tetragonal XeF₄ [I4/m]; rVV10 (remark: without LO-TO splitting); ω_max(Γ) 490 cm⁻¹
cubic TiCo [Pm-3m]; PBEsol+SOC (remark: doubtful); net magnetic moment μ 0.34 μB/atom
hexagonal NpBr₃ [P6₃/m], under biaxial strain of +0.8% in the (0001) plane; HSE03; maximum spin magnetic moment on a single atom 3.970 μ_B; strain energy 0.266 meV per atom; ⟨σ_∥⟩ (tension positive) 0.226 GPa
Tl3MnCl5 [I4/mcm]; LDA (remark: doubtful: it includes the strain energy of another functional's geometry); enthalpy of formation -0.99 eV atom⁻¹
orthorhombic La₂Cu₂AlInGa₄ [Pmm2], under biaxial strain of -1.5% in the (100) plane; PBEsol; electronic DOS in a window of about ±0.2 eV centered on the Fermi energy 0.280 states/eV per atom; strain energy 4.938 meV per atom; ⟨σ_∥⟩ (tension positive) -2.795 GPa
monoclinic Ru₆Al₂GaB₆ [C2/m], at the lattice parameters of Fe₆Al₂GaB₆; PBEsol; electronic DOS in a window of about ±0.4 eV centered on the Fermi energy 0.495 states/eV per atom
rhombohedral ScGaN₂ [R-3m]; SevenNet-0 (machine-learned potential) (remark: without LO-TO splitting); ω_max(Γ) 644 cm⁻¹
L21 NbCo₂Al, [001] axis strained uniaxially by -1.5%; HSE06; electronic DOS in a window of about ±0.2 eV centered on the Fermi energy 0.160 states/eV per atom; DOS spin polarization near E_F 67.63 %; maximum spin magnetic moment on a single atom 1.349 μ_B; vs expt.: unstrained NbCo2Al (Fm-3m): ordered moment = 0.67 μB (for Co)
1T-PdSe₂; PBEsol; volume 19.2 A^3/atom; vs expt.: PdSe2 (Pbca): volume = 21.20 Å³/atom (diffraction)
tetragonal UPSe [P4/nmm]; r²SCAN; volume 21.7 A^3/atom; vs expt.: volume = 21.30 Å³/atom (diffraction)
Ba2HfSTe2Se [Immm], -0.8% biaxial strain in the (010) plane; PBEsol; strain energy 1.658 meV per atom; ⟨σ_∥⟩ (tension positive) -0.934 GPa
hexagonal Na₃Sr₃Sb₂Bi [P-62m]; PET-OMat-S (machine-learned potential); Hill shear modulus 16.90 GPa; E_Hill 42.03 GPa; elastic tensor component C11 42.95 GPa; elastic tensor component C12 18.54 GPa; elastic tensor component C13 16.40 GPa; elastic tensor component C33 58.95 GPa